Simulation summary

When Pb3Hg2ZnS6 (P3m1, #156) is calculated with r2SCAN, the ΔH_f is -0.43 eV/atom.
When InGaN2 (P-4m2) is calculated with HSE06, the computed energy band gap is 1.38 eV. Measurements on In0.5Ga0.5N (alloy, wurtzite, P63mc) find a band gap of 1.75 eV (film, 295 K, optical absorption).
We ran MS1 on Pt5Rh (P4/mmm, #123) and found that its cell volume per atom is 14.6 Å^3/atom.
When P4O2S2TeSe (Cm) is calculated with rVV10, the ΔH_f is -0.40 eV/atom.
We ran HSE06+D3(BJ) on BiSb3STe5 (Pm, #6) (uniaxial strain ∥ [001]: +2.4%) and found that its computed min. direct gap is 0.658 eV.
We ran LAK on CdSe (cadmium(II) selenide) (R3m, #160) and found that its computed min. direct gap is 1.396 eV. As measured, CdSe (P63mc) has a band gap of 1.75 eV (n-type).
When MnS (manganous sulfide) (I-4m2, #119) is calculated with B3LYP, the computed energy band gap is 3.87 eV.
We ran AM05 on KBr2 (C2/m) (remark: without LO-TO splitting) and found that its maximum zone-center phonon frequency (no LO-TO splitting) is 210 cm⁻¹.